Simulation summary

Task: estimate the time-dependent r²SCAN result for NbO(AsO4) (P4/nmm).
Answer: position of the main maximum of −Im(1/ε) in TD-DFT 25.6 eV

Q: What does r²SCAN give for the (132) surface of Ti3GaO (Cmcm)?
A: The vacuum work function is 3.8 eV.

Task: estimate the r²SCAN result for Sc3Cu4Ge4 (Immm).
Answer: minimum eigenvalue of the electron-phonon resistivity tensor ρe-ph at 300 K 13.90 μΩ cm

Q: What does r²SCAN, with independent particles give for CaGaN (P4/nmm)?
A: The thin-film extinction coefficient (k) at λ = 193 nm is 1.56 and the Re(ñ) of the film at 193 nm is 1.58.

Task: estimate the HSE06 result for stannite CuZn2GaSe4 (I-42m) (temperature: 300).
Answer: highest principal lattice thermal conductivity at 300 K from the Peierls–Boltzmann equation with the HSE06 hybrid functional 9.23 W m-1 K-1, mean lattice contribution to the thermal conductivity at 300 K with all elements monoisotopic (Boltzmann equation, HSE06) 8.61 W m-1 K-1, fraction of the scattering of heat-carrying phonons arising from four-phonon (4ph) processes in an HSE06 Boltzmann transport calculation at 300 K 13.0 %, HSE06 BTE mean free path Λ50 at 50% thermal conductivity accumulation at 300 K 133.1 nm, lattice thermal conductivity along the a axis at 300 K from the Boltzmann transport equation with HSE06 8.10 W m-1 K-1 and lattice thermal conductivity along the b axis at 300 K from the Boltzmann transport equation with HSE06 8.10 W m-1 K-1

Task: estimate the HSE06 result for Lu2HgO4 (P-3m1).
Answer: calculated Eg 3.5 eV

Q: What does r²SCAN+U give for the (0001) surface of MnAs2O6 (P-31m)?
A: The γ_surf is 1.0 J/m².

Q: What does r²SCAN+rVV10 give for the BaSnSb2 (112) surface (I4/mcm)?
A: The vacuum work function is 3.8 eV.

Q: What does HSE06 give for CaLaMgTaO6 (Pc) (temperature: 300)?
A: The highest principal lattice thermal conductivity at 300 K from the Peierls–Boltzmann equation with the HSE06 hybrid functional is 3.50 W m-1 K-1, the mean lattice contribution to the thermal conductivity at 300 K with all elements monoisotopic (Boltzmann equation, HSE06) is 3.22 W m-1 K-1, the fraction of the scattering of heat-carrying phonons arising from four-phonon (4ph) processes in an HSE06 Boltzmann transport calculation at 300 K is 6.0 %, the HSE06 BTE mean free path Λ50 at 50% thermal conductivity accumulation at 300 K is 41.9 nm, the lattice thermal conductivity along the a axis at 300 K from the Boltzmann transport equation with HSE06 is 3.40 W m-1 K-1 and the lattice thermal conductivity along the b axis at 300 K from the Boltzmann transport equation with HSE06 is 2.88 W m-1 K-1.

Task: estimate the full matrix elements in PBEsol, on HSE06's bands result for AgAl3As2Se2 (P-4m2).
Answer: mobility of electrons from a full-matrix-element calculation 900 cm²/(V s) and μp (full-matrix-element calculation) 54 cm²/(V s)

Task: estimate the HSE06 result for Al2SiTe (I-42d).
Answer: HSE06 lattice thermal conductivity along the most conductive direction at 300 K 16.40 W m-1 K-1

Task: estimate the r²SCAN result for Tl2Te3 (C2/c).
Answer: Debye-averaged speed of sound 1.20 km/s, fastest elastic wave speed in any crystal direction 2.47 km/s, slowest speed of sound in any crystal direction 0.86 km/s, polycrystalline acoustic impedance 15.9 MRayl and amorphous limit of the lattice thermal conductivity at 300 K from the Cahill model 0.22 W m-1 K-1

Task: estimate the r²SCAN, harmonic result for CeNiAl (P-62m).
Answer: r2SCAN rms vibrational amplitude of Ni per Cartesian direction at 298 K 0.098 angstrom

Q: What does r²SCAN+D4 give for GeSb2Te4 (R3m)?
A: The net magnetic moment μ is 0.0 μB/atom.

Q: What does HSE06 give for chalcopyrite ZnGeP2 (I-42d)?
A: The calculated Eg is 1.9 eV.
In experiments on it, the band gap is 2.0 eV (single crystal, absorption edge and electroreflectance).

Q: What does HSE06, with r²SCAN's spin-orbit correction give for Zn3BeTe4 (P-43m)?
A: The calculated absorber energy bandgap (Eg) in the photodiode is 2.50 eV.